DFT results

formula  space group  system  method  remark  result  measured
CaSnO3  R-3  -4.5% biaxial strain in the (0001) plane, other dimensions held  GLLB-SC  -  average electron effective mass 0.47 m0  -
trigonal Lu₃As₂Se  P-3m1  -  hybrid DFT (HSE06)  -  calculated E_gap 0.00 eV  -
tetragonal CuNi₅Zn₂  I4/mmm  -  DFT (r2SCAN)  -  E_form -0.09 eV/atom  -
tetragonal MnFeIr₂Co₂Ga₂  P-4m2  -  PET-OMat-S (machine-learned potential)  -  bulk modulus B0 189 GPa  -
Mg2IrO4  P2/m  -  hybrid DFT (HSE06)  -  net spin moment 0.14 μB per atom  -
rock-salt SnTe  Fm-3m  -  hybrid DFT (HSE06)  -  calculated E_gap 0.24 eV  band gap = 0.18 eV
tetragonal V₂Rh₂In  I4/mmm  -  DFT (PBEsol)  -  D(E) averaged from about 0.2 eV below to about 0.2 eV above EF 0.742 states/eV per atom  -
Ge9Sn  I-4  -1.6% biaxial strain in the (001) plane  DFT (r2SCAN)  -  strain perpendicular to the (001) plane 1.125 %  -
orthorhombic CoPt  Amm2  -  EAM (force field)  -  V/N 12.7 Å3/atom  CoPt (P4/mmm): volume = 13.34 Å³/atom (diffraction)
2H delafossite CuCrO₂  -  -1.5% biaxial strain in the (0001) plane  DFT (PBEsol)  -  maximum local spin moment 2.799 Bohr magnetons; MCA energy (positive for easy-axis anisotropy) 0.001 meV atom⁻¹; Ku 0.012 MJ/m³; orbital contribution to the magnetic moment of the most magnetic element -0.028 Bohr magnetons; strain energy Es 4.241 meV atom⁻¹; mean in-plane normal stress in the tension-positive convention -4.067 GPa  unstrained CuCrO2 (R-3m): ordered moment = 2.8 μB (single crystal, for Cr, 5 K, neutron diffraction)
tetragonal BePb₄SSe₄  I4/m  -  rSCAN  doubtful: it includes the strain energy of another functional's geometry  E_form -0.55 eV/atom  -
AgCo4Ni3  P3m1  -1.5% biaxial strain in the (0001) plane  optB88-vdW  -  calculated E_gap 0.00 eV  -
rhombohedral GdOH  R-3m  on the lattice of AcOH  RS-DDH  -  maximum local spin moment 6.854 Bohr magnetons  -
orthorhombic Nb₃WPt₈  Immm  -  SevenNet-l3i5 (machine-learned potential)  -  V/N 16.4 Å3/atom  -
tetragonal AuGaS₂  P4₂/m  on the lattice of AuAlS2  DFT (PBEsol)  doubtful: it relaxed to a cell whose proportions differ from the given one's by over 8%  arithmetic mean of the Voigt and Reuss shear moduli 7.59 GPa; Young's modulus (Voigt–Reuss–Hill average) 19.49 GPa; elastic stiffness constant C11 18.37 GPa; elastic stiffness constant C12 4.61 GPa; elastic stiffness constant C13 12.06 GPa  -
rhombohedral FeBr₃  R-3  -  HISS  not the ground state  calculated E_gap 2.74 eV  -
orthorhombic CdTiO₃  Pnma  -  r2SCAN+SOC  -  V/N 11.0 Å3/atom  CdTiO3 (Pna21): volume = 11.03 Å³/atom (diffraction)
tetragonal Ca₂LuCo₇P₃  I-4m2  -  DFT (PBEsol)  -  density 6.995 g cm⁻³; nearest-neighbor distance averaged over all atoms 2.364 angstrom; a 3.805 angstrom; cell length c 24.93 angstrom; mean radius of the first coordination shell around the cobalt site 2.417 angstrom  -
In5SiS4  I4/m  on the lattice of Sc5SiS4  hybrid DFT (HSE06)  -  calculated E_gap 0.00 eV  -
MgHg2S3  Cm  Imm2 order  hybrid DFT (HSE06)  -  energy relative to the Cc ordering -0.111 meV atom⁻¹  -
BaRuO3  P21/m  -  MACE-MPA-0 (machine-learned potential)  -  bulk modulus B0 107 GPa  -
α-PbO2  Pbcn  +1.6% uniaxial strain along [001]  DFT (r2SCAN)  -  a 5.009 angstrom; lattice constant b 5.954 angstrom; cell length c 5.577 angstrom; density 9.552 g cm⁻³; nearest-neighbor distance averaged over all atoms 2.143 angstrom; minimum first-shell distance around O 2.143 angstrom  PbO2 (Pbcn): a = 4.948, b = 5.951, c = 5.497 Å (diffraction, on the paper's own axes); unstrained PbO2 (scrutinyite, Pbcn): density = 9.87 g/cm³
monoclinic RuMo₃  P2₁/m  -  DFT (r2SCAN)  -  minimum first-shell distance around Mo 2.621 angstrom; distance from Mo to its farthest first-shell neighbor 3.002 angstrom  -
orthorhombic NbPd₂  Immm  at 9 GPa  DFT (r2SCAN)  -  V/N 15.0 Å3/atom  -
TaNbS4  R3m  -  PBEsol+DMFT  -  highest long-lived on-site d-electron moment in the paramagnetic (PM) phase 0.124 Bohr magnetons; maximum equal-time d-shell moment 1.660 Bohr magnetons; quasiparticle mass renormalization 1.044  -
Co4Si  I4/m  spins up-up-down  DFT (PBEsol)  -  maximum local spin moment 0.155 Bohr magnetons  -
tetragonal AuAlS₂  I-42d  -  hybrid DFT (HSE06)  -  E_form -0.70 eV/atom  -
cubic Ba₂IrPdO₆  Fm-3m  -  PBEsol+SOC  -  D(E) averaged from about 0.2 eV below to about 0.2 eV above EF 0.808 states/eV per atom  -
triclinic C₁₂H₄F₄Br₂O₂  P-1  -  rVV10  -  E_form -0.46 eV/atom  -
InAl2B2As5  P1  P1 order with 63% unlike pairs  MS-PBEl  -  average electron effective mass 0.38 m0  -
Fe3Ni  R-3m  -  PBEsol+SOC  -  D(E) averaged from about 0.2 eV below to about 0.2 eV above EF 0.901 states/eV per atom; maximum local spin moment 2.555 Bohr magnetons; largest orbital moment magnitude on any atom 0.056 Bohr magnetons  -
CaCrF6  R-3m  -  PBEsol+DMFT  -  highest long-lived on-site d-electron moment in the paramagnetic (PM) phase 1.954 Bohr magnetons; maximum equal-time d-shell moment 2.198 Bohr magnetons  -